DFT results

When BeYSi in P6_3/mmc, hexagonal is calculated with r2SCAN meta-GGA, the cell volume per atom is 17.5 Å^3/atom. We ran HSE06 hybrid DFT on AlInF4 in Pmc2_1, orthorhombic and found that its calculated E_g is 3.29 eV. When the (211) face of platinum digermanide in Fm-3m, cubic is calculated with r2SCAN meta-GGA, the surface energy is 0.82 J/m2. We ran r2SCAN+rVV10 on Be2MgB2 in P-3m1, trigonal and found that its net spin moment is 0.00 μB per atom. We ran r2SCAN meta-GGA on Pa2Th2O9 in P-3m1, trigonal and found that its shear elastic modulus is 75 GPa and its Young's modulus is 202 GPa. We ran r2SCAN+rVV10 on In4Se5 in C2, monoclinic and found that its net spin moment is 0.00 μB per atom. We ran isotropic Eliashberg theory in r2SCAN on Zn2La in Imma, orthorhombic and found that its superconducting critical temperature T_c (isotropic Migdal–Eliashberg, r2SCAN) is 6.1 K. We ran r2SCAN+U, with HSE06's ε∞ on V5MnO12 in Pm, monoclinic and found that its static ε_r is 138.7. We ran r2SCAN+U on MoAlO3 in R3m, rhombohedral and found that its shear elastic modulus is 88 GPa and its Young's modulus is 232 GPa. We ran r2SCAN meta-GGA on Mn3B4 in Immm, orthorhombic and found that its cell volume per atom is 8.1 Å^3/atom. When it is measured, the volume is 8.24 Å³/atom (diffraction). We ran TASK on Zn4B6O13 in I-43m, cubic and found that its calculated offset of the lowest direct gap above the band gap from the TASK meta-GGA is 0.14 eV. When Mo2SnO8 in C2/m, monoclinic is calculated with vdW-DF3-opt2, the net spin moment is 0.00 μB per atom. When Ta3N in Immm, orthorhombic is calculated with Meep, on r2SCAN, the WGP ER (λ = 248 nm) is 30.1 dB and the 248 nm transmittance as a wire-grid polarizer is 46 %. We ran r2SCAN meta-GGA on Tm8SiP6 in Fm-3m, cubic and found that its bulk modulus K is 83 GPa. We ran r2SCAN, from the optical spectrum on Ti8O5N3F8 in P4/mmm, tetragonal and found that its free-carrier plasma energy is 3.48 eV. When Ir2CdO4 in Fd-3m, cubic is calculated with r2SCAN meta-GGA, the shear elastic modulus is 39 GPa and the Young's modulus is 110 GPa. When LiBi3Te2 in R-3m is calculated with r2SCAN+rVV10, the cell volume per atom is 32.1 Å^3/atom. When PtSbSe in P2_13, cubic is calculated with DFT-LDA, the net spin moment is 0.00 μB per atom. When Cr2GdSbO6 in Pc, monoclinic is calculated with r2SCAN meta-GGA, the formation energy per atom is -2.45 eV per atom. We ran r2SCAN meta-GGA on CuSrBS4 in P4_2/mnm, tetragonal and found that its formation energy per atom is -0.94 eV per atom. When beta′-molybdenum trioxide (temperature: 300) is calculated with Boltzmann equation in r2SCAN+U, the r2SCAN+U BTE lattice thermal conductivity κ_lat at 300 K, averaged over x, y and z is 4.72 W/(m·K), the lowest directional κ_L at 300 K (r2SCAN+U, phonon BTE) is 3.09 W/(m·K), the r2SCAN+U Boltzmann-transport phonon thermal conductivity anisotropy factor (highest/lowest direction) at T = 300 K is 2.52, the mean phonon Γ/ω (r2SCAN+U, 300 K) is 2.4 % and the relative coherence contribution to the lattice thermal conductivity at 300 K (r2SCAN+U) is 17 %. We ran r2SCAN meta-GGA on the (11-23) surface of La2NiIr3 in R-3m (no spin) and found that its surface energy is 1.54 J/m2. We ran r2SCAN meta-GGA on BiSr2BaF4 in P4mm, tetragonal and found that its ρ is 5.59 g/cc, its energy relative to competing phases is 27 meV/atom, its E_coh is 4.84 eV per atom and its DOS at E_F is 0.10 per eV per atom. We ran Meep, on r2SCAN on Sn2Ta5Si in I4/mcm, tetragonal and found that its contrast for dense lines and spaces on the mask is 97.4 % and its best focus (BF) difference between two pitches on the photomask is 5.8 nm. We ran r2SCAN+rVV10 on In3BiTe2 in I4/mmm, tetragonal and found that its net spin moment is 0.00 μB per atom. We ran Boltzmann equation in r2SCAN on SrBa2C4N2 in P2_1/c, monoclinic (temperature: 300) and found that its mean κ_lat at T = 300 K obtained by solving the phonon Boltzmann equation with r2SCAN force constants is 1.29 W/(m·K), its lowest directional κ_L at 300 K (r2SCAN, phonon BTE) is 1.21 W/(m·K), its ratio of largest to smallest principal lattice thermal conductivity at 300 K from the phonon Boltzmann equation at the r²SCAN level is 1.14, its average phonon broadening relative to mode frequency at 300 K from the BTE with the r2SCAN functional is 5.38 % and its wave-like tunneling fraction of the lattice thermal conductivity at 300 K from the Boltzmann transport equation with r2SCAN is 19.67 %. We ran Boltzmann equation in r2SCAN+U on PtCuO2 in Pmna, orthorhombic (temperature: 300) (remark: without scattering by spins) and found that its r2SCAN+U direction-averaged lattice thermal conductivity κ_L at 300 K is 51.5 W/(m·K), its lowest directional κ_L at 300 K (r2SCAN+U, phonon BTE) is 41.67 W/(m·K) and its r2SCAN+U Boltzmann-transport phonon thermal conductivity anisotropy factor (highest/lowest direction) at T = 300 K is 1.38. We ran r2SCAN meta-GGA on Sc4HfTiN6 in C2/m and found that its cell volume per atom is 11.0 Å^3/atom. We ran r2SCAN+rVV10 on Dy2H4S in R-3m, rhombohedral and found that its formation energy per atom is -1.24 eV per atom. When TiNiNa2O4 in P2/c, monoclinic is calculated with r2SCAN+U, the formation energy per atom is -2.31 eV per atom. We ran r2SCAN meta-GGA on RbHgZnF6 in P42/mmc and found that its root-mean-square Fermi speed ⟨v_F²⟩^(1/2) is 3.85 10⁵ m/s, its a-axis plasma energy ħω_p is 2.65 eV, its ω_p (E ∥ b) is 2.65 eV and its Drude plasma frequency for E ∥ c is 2.69 eV. We ran r2SCAN meta-GGA on Ta3Rh5BiSm4Na3O24 in P2_1/m, monoclinic and found that its electronic part of the relative permittivity (ε_el) is 7.19, its lowest optical phonon frequency is 39 1/cm, its frequency of the highest optical mode at the Γ point (LO–TO splitting included) is 924 1/cm, its largest principal Born effective charge of Ta is 11.71 e and its largest principal refractive index is 2.71.